DFT results

PET-OMat-S (machine-learned potential) predicts that FePdGeSi (space group #4) has a bulk modulus B0 of 124 GPa.
PET-OMAD-S (machine-learned potential) predicts that w-BN (space group P63mc) (-1.2% biaxial strain in the (0001) plane) has a total energy per atom referenced to zero strain of 5.636 meV/atom and an average in-plane stress (tensile positive) of -13.08 GPa.
LDA predicts that AgInAsI (space group #160) ((11-20) in-plane biaxial strain of -4.5%) has a volume per atom of 28.4 Å³ per atom.
RPBE predicts that Si-III ((001) in-plane biaxial strain of +2%) has a lowest optical-branch frequency at the BZ center (negative for an imaginary mode) of 158.1 1/cm.
PBEsol predicts that Sr₂TiRuO₆ (space group #123) (at a pressure of 4 GPa) (remark: doubtful) has a spin polarisation near the Fermi level of 19.88 % and a maximum site-projected spin moment of 0.364 Bohr magnetons.
r2SCAN gives W₂MoO₉ (space group #164) (+1.6% [0001] uniaxial strain) (remark: doubtful) a me* of 0.24 m_e.
MS2 gives HfSiO₄ (space group #3) (remark: doubtful: it includes the strain energy of another functional's geometry) a ΔEf of -3.15 eV atom⁻¹. In experiments on HfSiO4 (I41/amd), the formation enthalpy is -2050 kJ/mol (powder, 298 K, drop solution calorimetry).
PBEsol gives In6P5As (space group Cm) (-1% uniaxial strain along [001]) a me* of 0.04 m_e.
PBE gives MoGeSi (space group #63) (remark: doubtful) an electronic density of states near the Fermi level (within about 0.2 eV) of 0.135 states/eV per atom.
GFN1-xTB (tight binding) gives 4H-SiC ((0001) in-plane biaxial strain of +1.2%) a total energy per atom referenced to zero strain of 4.884 meV/atom and an average in-plane stress (tensile positive) of 5.659 GPa.
MACE-MPA-0 (machine-learned potential) gives Al₅P₄Sb (space group #82) a bulk modulus B0 of 88 GPa.
MACE-MPA-0 (machine-learned potential) predicts that Co₃Pd (space group #12) ((001) in-plane biaxial strain of +1.5%) has a total energy per atom referenced to zero strain of 5.698 meV/atom and an average in-plane stress (tensile positive) of 4.797 GPa.